First-principles data

BaF2 (space group Fm-3m, no. 225), keeping the SrF2 lattice; DFT-PBE (remark: doubtful); lowest optical-branch frequency at the BZ center (negative for an imaginary mode) 276.9 cm^-1
MgSiN2 (space group P3m1, no. 156), under biaxial strain of +1.5% in the (0001) plane; RPBE; theoretical electronic band gap 1.2 eV; vs experiment: unstrained MgSiN2 (wurtzite-type superstructure, orthorhombic, Pna21): band gap 5.6 eV (powder, X-ray absorption and emission spectroscopy)
SiGe (space group P3m1), +2% biaxial strain in the (10-10) plane, other dimensions held; PET-MAD-S 1.6 (machine-learned potential); lowest optical-branch frequency at the BZ center (negative for an imaginary mode) 69.28 cm^-1
Bi4SeS (space group P-3m1, no. 164); DFT (LDA); density of states within about 0.4 eV of the Fermi energy 0.421 states/eV per atom